DFT results

| Compound | Space group | Case | Functional | Result | experiment |
|---|---|---|---|---|---|
| C10H2Cl2O2S2 | P2_1/c | - | r2SCAN+D4 | theoretical direct gap Eg,dir 0.880 eV | - |
| HfTiGe2O8 | C2/m | on the lattice of HfSnGe2O8 | HSEsol | theoretical direct gap Eg,dir 2.836 eV | - |
| C5H10N2O5 | C2/c | - | DD-r2SCANH | theoretical direct gap Eg,dir 9.042 eV | - |
| C10H9BrClNO2 | P21 | at 2 GPa | r2SCANh | theoretical direct gap Eg,dir 4.753 eV | - |
| ordered Cd0.5Zn0.5Te | P-4m2 | +3% [110] uniaxial strain | GLLB-SC | theoretical direct gap Eg,dir 1.337 eV | - |
| ordered CaSn0.5Ge0.5O3 | I4/m | - | DFT (PBEsol) | theoretical direct gap Eg,dir 2.171 eV | - |
| Pb4GaTaO8 | Cmmm | at p = 4 GPa | mBJ | theoretical direct gap Eg,dir 2.666 eV | - |
| LiTiRhSn | F-43m | fixed LiZrRhSn cell | hybrid DFT (HSE06) | theoretical direct gap Eg,dir 1.958 eV; hole effective mass mh* harmonically averaged over directions 0.817 m0 | - |
| NaPbCoH6 | F-43m | - | RS-DDH | theoretical direct gap Eg,dir 3.044 eV | - |
| NaLiSnF6 | P312 | - | hybrid DFT (HSE06) | theoretical direct gap Eg,dir 7.679 eV | - |
| ZnP2 | R3m | fixed HgP2 cell | rSCAN | theoretical direct gap Eg,dir 0.756 eV | unstrained ZnP2 (P41212): smallest direct gap = 2.46 eV (optical spectra) |
| In2SnGeO7 | Cm | - | r2SCANh | theoretical direct gap Eg,dir 3.361 eV | - |
| C4H9PO4Se | Pc | - | HLE17 | theoretical direct gap Eg,dir 4.333 eV | - |
| In2Al3N5 | C2/m | - | GW (G0W0@r2SCAN) | theoretical direct gap Eg,dir 3.402 eV | - |
| LaYAl2O6 | Imm2 | at p = 9 GPa | rev-vdW-DF2 | theoretical direct gap Eg,dir 4.073 eV | - |
| CClSb | I4mm | at p = 1.5 GPa | r2SCANh | theoretical direct gap Eg,dir 2.756 eV | - |
| Sr2HfPtO6 | Fm-3m | at p = 10 GPa | DD-r2SCANH | theoretical direct gap Eg,dir 4.300 eV | - |
| FePb2C6P6 | P-3 | - | r2SCAN+rVV10 | theoretical direct gap Eg,dir 1.315 eV | - |
| LiAgC2 | P-6m2 | biaxially strained by -1.5% in the (0001) plane | HSE12 | theoretical direct gap Eg,dir 3.710 eV; hole effective mass mh* harmonically averaged over directions 1.176 m0 | - |
| ZnCd5Se3Te3 | Pm | - | HSE12s | theoretical direct gap Eg,dir 1.099 eV | - |
| IrBO3 | R-3c | - | PBEsol+SOC | theoretical direct gap Eg,dir 1.595 eV | - |
| SiTe | Cmc2_1 | Cmc2₁ starting structure | hybrid DFT (HSE06) | theoretical direct gap Eg,dir 1.119 eV | - |
| Ga3AlN3P | R3m | biaxially strained by -1% in the (0001) plane | GW (G0W0@HSE06) | theoretical direct gap Eg,dir 1.251 eV | - |
| Ba2ZrSnO6 | P4/mmm | - | HISS | theoretical direct gap Eg,dir 6.391 eV | BaZr0.5Sn0.5O3 (alloy, Pm-3m): band gap = 4.2 eV (UV-vis diffuse reflectance at room temperature) |